Calculated properties

r2SCAN run on B19 PtMo finished: rate of change of the top mode's frequency with pressure = 1.8 cm-1/GPa, Grüneisen parameter of the highest-frequency mode = 2.42, lowest mode Grüneisen parameter γi, excluding modes below 50 cm-1 = 1.9, bulk modulus (K) = 295 GPa
r2SCAN+U run on Fe2(SeO3)3 in P63/m finished: vibrational free energy at 50 K = 68 meV per atom, vibrational free energy at 100 K = 66 meV per atom, vibrational free energy at 200 K = 55 meV per atom, vibrational free energy at 298 K = 37 meV per atom, vibrational free energy at 600 K = -53 meV per atom, vibrational free energy at 1000 K = -228 meV per atom
HSE06 + spin-orbit coupling run on InSb3S6 in P21/m, p-type carriers finished: Seebeck coefficient at 300 K and a carrier concentration of 1e+18 cm⁻³ = 618 uV/K, Seebeck coefficient at 300 K and a carrier concentration of 1e+19 cm⁻³ = 420 uV/K, Seebeck coefficient at 300 K and a carrier concentration of 1e+20 cm⁻³ = 224 uV/K, Seebeck coefficient at 300 K and a carrier concentration of 1e+21 cm⁻³ = 56 uV/K
r2SCAN + spin-orbit coupling run on PrKTe2 in R-3m finished: thermopower of the undoped material at 600 K assuming DOS-proportional scattering = 602 uV/K, thermopower of the undoped material at 900 K assuming DOS-proportional scattering = 307 uV/K
r2SCAN + spin-orbit coupling run on Ba2Ca2BiSbS in I4mm (remark: The undoped crystal's own electrons and holes change the coefficient by 10 μV/K or more up to 10¹⁸ per cm³ at 600 K and up to 10¹⁹ at 900 K, and the second set's often at heavier doping and lower temperature too. Those values hang on the gap, and on giving electrons and holes the same relaxation time. r2SCAN usually makes a gap too narrow. HSE06 gives these bands a gap of 0.56 eV) finished: relaxation-time-normalized electrical conductivity of the undoped crystal parallel to the a axis at 300 K = 0.00054 ×10¹⁸ per Ω m s, relaxation-time-normalized electrical conductivity of the undoped crystal parallel to the a axis at 600 K = 0.085 ×10¹⁸ per Ω m s, relaxation-time-normalized electrical conductivity of the undoped crystal parallel to the a axis at 900 K = 0.57 ×10¹⁸ per Ω m s, conductivity-to-relaxation-time ratio (undoped, c direction, 300 K) = 4.3e-05 ×10¹⁸ per Ω m s, conductivity-to-relaxation-time ratio (undoped, c direction, 600 K) = 0.0088 ×10¹⁸ per Ω m s, conductivity-to-relaxation-time ratio (undoped, c direction, 900 K) = 0.068 ×10¹⁸ per Ω m s
r2SCAN run on sodium magnesium fluoride in Pnma finished: ΔEf = -3.51 eV/atom [measured: formation enthalpy = -1716 kJ/mol (298 K)]
PBEsol + spin-orbit coupling run on PtSrAs in P63/mmc finished: total e–ph coupling constant = 0.73, share of the total EPC constant due to the three lowest-frequency phonon branches = 22 %, critical temperature for superconductivity = 3.2 K, superconducting Tc from anisotropic theory = 3.4 K, superconducting transition temperature from the McMillan formula = 3.4 K, superconducting transition temperature from the Allen–Dynes formula = 3.5 K [measured: superconducting temperature = 2.4 K (by magnetisation, on a polycrystal)]
r2SCAN+rVV10 and r2SCAN run on GaInCu2Te2Se2 in C2 finished: elastic stiffness constant C44 = 33.5 GPa, elastic stiffness constant C55 = 15.6 GPa, elastic stiffness constant C66 = 34.6 GPa, elastic stiffness constant C15 = 1.1 GPa, elastic stiffness constant C25 = -0.1 GPa, elastic stiffness constant C35 = 0.1 GPa